DFT results

- hexagonal BN: DFT (LDA) theoretical smallest direct gap 3.155 eV; vs measured: BN (hexagonal (h-BN), P63/mmc): smallest direct gap 6.4 eV (film, 300 K, photocurrent spectroscopy)
- Ni8CoFe2Mn [No. 25], ε_biax = -0.8% in the (010) plane: DFT-PBEsol total magnetic moment per atom 1.30 Bohr magnetons per atom
- Sc2InGaO6 [R3]: SevenNet-l3i5 (machine-learned potential) incompressibility 168 GPa
- InGaSe2, sheet, +0.8% uniaxial strain along a shortest lattice vector: DFT-PBE theoretical smallest direct gap 1.466 eV
- GaInN2 [No. 26], +1.5% strain along the [010] axis, no transverse cell relaxation: LAK theoretical smallest direct gap 1.128 eV; vs measured: In0.5Ga0.5N (alloy, wurtzite, P63mc): band gap 1.75 eV (film, 295 K, optical absorption)
- AgV2O4 [No. 51]: PBE+U largest on-site spin moment 1.860 Bohr magnetons
- SnZnF6 [No. 6], ε_biax = +1% in the (100) plane: revPBE+D3 conduction-band effective mass 0.49 mₑ
- Al4Au4TiBa [No. 99]: PET-OMat-S (machine-learned potential) lowest ω_opt(Γ) (< 0 if imaginary) 28.33 cm⁻¹